Simulation summary

Nb2Mo4IrPt [Pmmm]
functional: DFT (LDA)
DOS near EF (about ±0.2 eV): 1.177 states/eV per atom

Bi2OS2 [P4/nmm]
functional: rVV10
remark: without LO-TO splitting
maximum zone-center phonon frequency (no LO-TO splitting): 446 cm^-1

BaHfIrAl [F-43m]
functional: DFT (r2SCAN)
lowest zone-centre optic mode frequency (negative when imaginary): 91.75 cm^-1

GaAl2As3 [I-4m2]
functional: DFT-PBEsol
mean atomic volume: 22.9 Å³/atom

HfZrPtS6 [P3m1]
functional: rVV10
remark: without LO-TO splitting
maximum zone-center phonon frequency (no LO-TO splitting): 335 cm^-1

Ni2PtPd [P4/mmm]
functional: optB88-vdW
mean atomic volume: 13.3 Å³/atom

SrLaRh2N2 [P-4m2]
functional: hybrid DFT (HSE06)
calculated VBM–CBM gap: 0.00 eV

SnZr2S3Se3 [P3m1]
functional: GLLB-SC
calculated smallest valence-to-conduction band gap at the same k-point: 2.029 eV

γ'-molybdenum monocarbide [P63/mmc], at p = 4 GPa
functional: HISS
calculated VBM–CBM gap: 0.00 eV
measured: MoC (phase not stated) at ambient pressure: band gap 0 eV (a metal, no gap)

HfZrTiSe6 [P312]
functional: vdW-DF-C09
mean atomic volume: 23.4 Å³/atom

Al2B3N5 [I-4m2], (100) biaxial strain, ε = -1%
functional: PET-MAD-S 1.6 (machine-learned potential)
mean atomic volume: 7.4 Å³/atom

rock salt calcium monotelluride
functional: MS1
mean atomic volume: 33.3 Å³/atom
measured: volume 31.93 Å³/atom (diffraction)

Ge3Pb3C2 [Pmm2]
functional: hybrid DFT (HSE06)
remark: without LO-TO splitting
maximum zone-center phonon frequency (no LO-TO splitting): 689 cm^-1

SiGe4C [P3m1], +2.25% uniaxial strain along [1-100]
functional: DFT (LDA)
DOS near EF (about ±0.2 eV): 0.086 states/eV per atom
strain energy Es: 3.915 meV per atom
uniaxial stress (tension positive): 3.139 GPa

MgWSe4 [C2/c]
functional: rVV10
lowest zone-centre optic mode frequency (negative when imaginary): -45.67 cm^-1

Nb2Co [I4/mcm]
functional: SevenNet-0 (machine-learned potential)
mean atomic volume: 15.7 Å³/atom

Sc2HfO5 [C2/c]
functional: SevenNet-0 (machine-learned potential)
bulk modulus K: 159 GPa

LaZn4Pd [F-43m]
functional: PET-MAD-S 1.6 (machine-learned potential)
remark: without LO-TO splitting
maximum zone-center phonon frequency (no LO-TO splitting): 245 cm^-1

BaSr2ZnSi2O8 [P-3m1]
functional: PBEsol+U
remark: doubtful
hole effective mass (harmonic mean over directions): 2.718 m_e

WFe2Ni [P4/mmm]
functional: DFT-PBEsol
second-order elastic constant C12: 226.6 GPa
second-order elastic constant C13: 195.7 GPa
second-order elastic constant C33: 236.6 GPa
second-order elastic constant C44: 202.6 GPa
largest on-site spin moment: 0.987 μB
ν (Hill average): 0.278

K2HfH6 [P-62m]
functional: MS2
calculated smallest valence-to-conduction band gap at the same k-point: 4.540 eV

BeZnHgTe3 [Cc]
functional: DFT-PBEsol
calculated VBM–CBM gap: 1.09 eV

La2MnO2 [I4/mmm]
functional: DFT (r2SCAN)
remark: not the ground state; doubtful: it relaxed to a cell whose proportions differ from the given one's by over 8%; without LO-TO splitting
maximum zone-center phonon frequency (no LO-TO splitting): 421 cm^-1

TaPd5 [Cmmm]
functional: GAM
DOS near EF (about ±0.2 eV): 0.552 states/eV per atom

ZnHgIn2F10 [P-1]
functional: hybrid DFT (HSE06)
remark: doubtful: it includes the strain energy of another functional's geometry
ΔEf: -2.32 eV/atom

SrCaSn2O6 [Imm2], lattice fixed to that of SrPbSn2O6
functional: DFT-PBEsol
nearest-neighbor distance averaged over all atoms: 2.154 Å
average distance from the Ca site to its 5 nearest neighbors: 2.435 Å

Ra3SrS4 [Cmmm]
functional: mBJ
remark: doubtful
hole effective mass (harmonic mean over directions): 0.857 m_e

mercury indium selenide [P-42m]
functional: B1WC
calculated VBM–CBM gap: 1.49 eV
measured: HgIn2Se4 (I-4): band gap 1.45 eV

Na5Al2 [R-3m]
functional: hybrid DFT (HSE06)
remark: without LO-TO splitting
maximum zone-center phonon frequency (no LO-TO splitting): 294 cm^-1

Mg4SnZnO6 [P-3m1]
functional: DFT-PBEsol
lowest zone-centre optic mode frequency (negative when imaginary): -62.88 cm^-1
strong-absorption onset (α = 10 μm⁻¹): 1.076 eV
reflectivity at 589 nm: 11.83 %
optical constant n at 589 nm: 1.935
k at 589 nm: 0.405
optical constant n at 193 nm: 2.347

BaCaBi2O4I2 [Amm2], (001) biaxial strain, ε = +2%
functional: DFT-PBEsol
lowest zone-centre optic mode frequency (negative when imaginary): 40.43 cm^-1
direction-averaged optical dielectric constant: 5.177
directionally averaged long-wavelength refractive index: 2.275

Ti3S3Se2Te [R3], ε_[0001] = +1.2%, uniaxial
functional: rVV10
lowest zone-centre optic mode frequency (negative when imaginary): 93.69 cm^-1